Calculated properties

Formula & Symmetry & Case & Method & Result & experiment \\
\hline
Au₃Sb₄Sr₃ & I-43d & - & PBE & volume per atom 28.4 Å³ per atom & - \\
BiHfMg & P4/nmm & - & PBE & E_form -0.25 eV atom⁻¹ & - \\
Ca₂Ge₂O₇Sr & I4/mmm & - & r²SCANh & computed minimum direct energy gap 4.20 eV; volumetric mass density 5.20 g/cm3; energy relative to competing phases 89 meV per atom & - \\
CaFeN₂ & Pna2₁ & - & r2SCAN & volumetric mass density 3.84 g/cm3; atomization energy per atom 4.63 eV atom⁻¹; electronic DOS g(EF) 0.38 per eV per atom & - \\
LiLu2TaO6 & R3 & - & r²SCANh & E_form -3.38 eV atom⁻¹ & - \\
Ag₃F₇Ni₂ & P-1 & - & r²SCAN+U & computed band gap Eg 1.67 eV & - \\
AuCuF₅ & P-1 & - & r2SCAN & largest atom-resolved magnetic moment 0.75 Bohr magnetons; saturation magnetic polarisation Js 0.00 T; E(lowest non-FM order) − E(FM) -88 meV per magnetic atom & - \\
F₇KTi₂ & C2 & - & r²SCAN+U & volumetric mass density 2.74 g/cm3; energy relative to competing phases 38 meV per atom & - \\
Nb3Br7 & I4/mmm & - & HSE06 & computed minimum direct energy gap 0.54 eV & - \\
F₆TiTl & R-3 & - & r2SCAN & total magnetic moment per atom 0.00 Bohr magnetons per atom & - \\
plumbous oxide & Pmn2₁ & - & HSE06 & computed band gap Eg 2.55 eV & PbO (tetragonal alpha-PbO, P4/nmm): band gap = 1.9 eV (optical measurement) \\
Be₃Ni & P4/mmm & - & r2SCAN & rigidity modulus 77 GPa; modulus of elasticity in tension 198 GPa & - \\
Al₂C₂Sr & Pnma & - & r2SCAN & volume per atom 13.6 Å³ per atom & - \\
Al₂BaPd₃ & P6/mmm & - & r2SCAN & volumetric mass density 7.32 g/cm3; energy relative to competing phases 14 meV per atom; atomization energy per atom 4.39 eV atom⁻¹; electronic DOS g(EF) 0.26 per eV per atom & - \\
InAlO3 & Pnma & - & PBE & total magnetic moment per atom 0.00 Bohr magnetons per atom & - \\
IrF3 & R-3c & - & HSE06 & computed minimum direct energy gap 3.35 eV & - \\
Na2O & Fm-3m & - & PBE & bulk elastic modulus 45 GPa & bulk modulus = 55.6 GPa (synchrotron powder X-ray diffraction in a diamond anvil cell) \\
NaTl2O2Cl3 & Pmmn & - & r²SCAN+rVV10 & volume per atom 21.5 Å³ per atom & - \\
InRb₂Tl₂ & I4/mmm & - & r²SCAN+rVV10 & volumetric mass density 5.86 g/cm3; energy relative to competing phases 71 meV per atom; atomization energy per atom 1.93 eV atom⁻¹; electronic DOS g(EF) 0.20 per eV per atom & - \\
LiNSn & P6₃mc & - & optB86b-vdW & E_form -0.28 eV atom⁻¹ & - \\
β-FeHTi & Pmma & double counting: fixed, kelvin: 600 & PBEsol+DMFT at 600 K with a fixed double counting, paramagnetic & DMFT gap in the paramagnetic phase 0.0 eV; correlation-induced mass enhancement calculated with DMFT 1.7; electronic specific heat coefficient γ per formula unit from dynamical mean-field theory 9.5 mJ/(mol K²); maximum persistent local moment μ_loc (one Cartesian component, paramagnetic DMFT) 0.6 Bohr magnetons; largest instantaneous local magnetic moment along one axis from DMFT 1.78 Bohr magnetons & - \\
Rh₅Te₈Y₇ & Amm2 & - & HSE06 & computed band gap Eg 0.76 eV & - \\
ilmenite-type MnNiO₃ & - & transition: Curie & PBE+U linear response, mean field & MFA Curie temperature from linear-response Jij 274 K & - \\
PdV₇ & Pm-3 & - & PBE & volumetric mass density 6.98 g/cm3; energy relative to competing phases -10 meV per atom; atomization energy per atom 5.25 eV atom⁻¹; electronic DOS g(EF) 1.44 per eV per atom & - \\